DFT results

rock-salt lead selenide; DFT (PBE) (remark: doubtful: it includes the strain energy of another functional's geometry); ΔH_f: -0.55 eV/atom; vs observed: formation enthalpy -102.9 kJ/mol, or -0.5332 eV/atom (298 K)
hafnium oxide, (100)-oriented slab, thickness ~8 Å, S replacing the outermost O atoms; DFT (PBEsol); ionization potential (IP): 6.58 eV
orthorhombic zinc germanium nitride (100) surface [Pna21, no. 33], film 5.4 angstroms in thickness; DFT (PBEsol); E_vac − E_CBM: 4.25 eV
cubic Laves phase LaRu2, Cu at the Ru position, site fraction 1/16; DFT (PBE); electronic density of states near the Fermi level (within about 0.4 eV): 1.288 states/eV per atom
Na2LiAlH6 [Fm-3m], Zn substituting for Li, 1 in 4; PBE+D3; theoretical widest DOS gap near the Fermi level E_F: 1.826 eV; theoretical occupied-unoccupied gap: 0.000 eV
CaF6Sn [R-3, no. 148], Ga at the Sn position, site fraction 1/4; revPBE; net spin magnetization integrated over the cell: 1 μB; maximum local spin moment: 0.159 μB
FeRuZnGe [I4/mmm]; DFT (PBEsol) (remark: doubtful: it includes the strain energy of another functional's geometry); alloy formation enthalpy from the P4/mmm parent compounds Ru2ZnGe and Fe2ZnGe: 10.69 meV per atom
Sb3ScSeTe2 (11-20) surface [R3m, no. 160], film 6.2 angstroms in thickness; r2SCAN+D3(BJ)-ATM; work function φ: 4.80 eV
Ge6SiSn5 [P31m, no. 157], neutral Ge vacancy (site 3 of 3), 36-atom supercell, referenced to the pure elements; PET-OMat-S (machine-learned potential); defect formation enthalpy ΔH_f: 2.01 eV
ordered Mg0.5Zn0.5O (100) surface [Cmmm, no. 65], film 7.8 angstroms in thickness; DFT (PBEsol); work function φ: 5.99 eV
ordered Ga0.6Al0.4As0.4Sb0.6 (11-20) surface [R3m, no. 160], film 4.3 angstroms in thickness; DFT-LDA; ionization potential (IP): 5.22 eV
BaO9Sr2Ti3 [P-3m1, no. 164], Cl at the O position (site 2 of 2), site fraction 1/18; DFT (PBE) (remark: doubtful); net spin magnetization integrated over the cell: 0.111 μB; maximum local spin moment: 0.026 μB
CGe2Si3 [P3m1, no. 156], neutral antisite C on the Si sublattice (next to 1 C), 24-atom supercell, referenced to the pure elements; DFT (PBEsol); defect formation enthalpy ΔH_f: 1.33 eV
ordered W0.5Mo0.5Si2 (010) surface [Cmmm, no. 65], film 15.6 angstroms in thickness; r2SCAN+rVV10 (remark: doubtful: it includes the strain energy of another functional's geometry); surface energy: 2.87 J/m2
IrNiRuSi6 [Imm2, no. 44]; MACE-MPA-0 (machine-learned potential); volume: 14.8 A^3/atom
ordered Mg0.5Zn0.5Sn0.5Ge0.5O3 [R3, no. 146], In at the Zn position, site fraction 1/4; PET-OMat-S (machine-learned potential); substitution energy E_sub: 0.53 eV
Al2CuNi (100) surface [Imm2, no. 44], film 6.9 angstroms in thickness; DFT (PBE); work function φ: 4.40 eV
MoNbSe4 [P-6m2, no. 187], Fe at the Mo position, site fraction 1/4; DFT-LDA; electronic density of states near the Fermi level (within about 0.4 eV): 0.544 states/eV per atom; near-E_F spin polarization: 12.86 %; net spin magnetization integrated over the cell: 1.383 μB; maximum local spin moment: 1.333 μB
cubic gallium phosphide; DFT-LDA; volume: 19.7 A^3/atom; vs observed: volume 20.24 Å³/atom (diffraction)
strontium titanate [R3m, no. 160]; r2SCAN meta-GGA; theoretical electronic band gap: 2.39 eV; vs observed: SrTiO3 (perovskite, Pm-3m): band gap 3.3 eV
NbSe4W [P-6m2, no. 187], Cl at the Se position (next to 3 W), Cl doping level: 2.78%; PBE+D3(BJ); electronic density of states near the Fermi level (within about 0.4 eV): 0.355 states/eV per atom
ordered Ni2Zn0.5Cd0.5O4 [I-4, no. 82]; DFT (PBEsol); theoretical electronic band gap: 0.00 eV
In2N5Sc2Y [I4mm, no. 107]; PET-OMat-S (machine-learned potential); bulk modulus B_0: 164 GPa
Bi3SbSe2Te4 [Cm, no. 8]; r2SCAN+D3(BJ); lattice constant a: 7.420 Å; b-axis length: 4.287 Å; lattice constant c: 20.43 Å
SbScSe2Te [R3m, no. 160]; PBE+D3(BJ) (remark: without LO-TO splitting); top zone-centre optical mode: 254 1/cm
AlBNP [P-6m2, no. 187], neutral P vacancy, (0001) biaxial strain ε = +1.5% (indexed on the ordered crystal's axes), 48 atoms per cell; HSE06 hybrid DFT; theoretical widest DOS gap near the Fermi level E_F: 1.346 eV; theoretical occupied-unoccupied gap: 1.346 eV; net spin magnetization integrated over the cell: 1 μB; maximum local spin moment: 0.395 μB
K4PtGeF12 [P-3m1], neutral H interstitial, 36-atom cell; PW91; theoretical widest DOS gap near the Fermi level E_F: 0.985 eV
Hf3TiN4 [Pm-3m]; DFT (PBEsol); mass per unit volume: 12.09 g/cm^3; nearest-neighbor distance averaged over all atoms: 2.222 Å; lattice constant a: 4.444 Å; Hf–neighbour distance averaged over the 6 closest atoms: 2.222 Å; Ti–neighbour distance averaged over the 6 closest atoms: 2.222 Å
Th2N2Se [I4/mmm], P substituting for Se, 1 in 5; HSE06 hybrid DFT; theoretical widest DOS gap near the Fermi level E_F: 1.682 eV; theoretical occupied-unoccupied gap: 0.000 eV; net spin magnetization integrated over the cell: 1 μB; maximum local spin moment: 0.279 μB
ordered Cs0.5K0.5Ag2Cl2I0.5Br0.5 [Pm, no. 6]; PET-OMat-S+D3(BJ) (machine-learned potential) (remark: doubtful: it relaxed to a cell whose proportions differ from the given one's by over 8%); ΔH_f: -1.07 eV/atom
NbPt2Si3 [Pmc21, no. 26], neutral Nb self-interstitial, 24-atom supercell; DFT (PBEsol); electronic density of states near the Fermi level (within about 0.4 eV): 0.223 states/eV per atom
Al2InN6Sc3 [C2/m, no. 12]; mBJ (remark: doubtful); average electron effective mass: 0.56 m₀